Calculated properties

Ba5MgIn4 (P4/mmm) / r²SCAN / Ba 5d partial density of states at the Fermi level per eV per Ba atom: 0.59 / In 5s partial density of states at the Fermi level per eV per In atom: 0.040 / In 5p partial density of states at the Fermi level per eV per In atom: 0.88
AlB3Sc (Cmcm, no. 63) / r²SCAN / nearest-neighbour spacing d(B–B): 1.80 Å / shortest Al–B distance: 2.20 Å / shortest Sc–B distance: 2.50 Å
CaS5Sn2 (Pmmn, no. 59) / r2SCAN+rVV10 / shortest Sn–S distance: 2.32 Å / shortest Ca–S distance: 2.82 Å
HgS4Zn3 (Pmn2_1, no. 31) / r²SCAN / avg. Bader charge (Hg): 0.60 e / avg. Bader charge (Zn): 0.97 e / avg. Bader charge (S): -0.88 e
FeO6Sr2W (P-1, no. 2) / r2SCAN+U / largest on-site spin moment (sphere-integrated): 3.45 Bohr magnetons [measured: FeO6Sr2W (P21/c): ordered moment = 3.86 μB (for Fe, 10 K, neutron powder diffraction)]
Au2Y3Zn3 (Cmcm, no. 63) / r²SCAN / yttrium 4d occupation number per atom: 2.3 / occupied Y 4d band centre relative to EF: -2.10 eV / gold 5d occupation number per atom: 9.6 / occupied Au 5d band centre relative to EF: -5.14 eV / zinc 3d occupation number per atom: 9.9 / occupied Zn 3d band centre relative to EF: -7.40 eV
Ba2Al3 (Immm) / r²SCAN / avg. Bader vol. (Ba): 30.7 Å^3 / avg. Bader vol. (Al): 29.6 Å^3
BaBr6Ce (Cc, no. 9) / r2SCAN+rVV10 / avg. Bader charge (Ba): 1.58 e / avg. Bader charge (Ce): 2.04 e / avg. Bader charge (Br): -0.60 e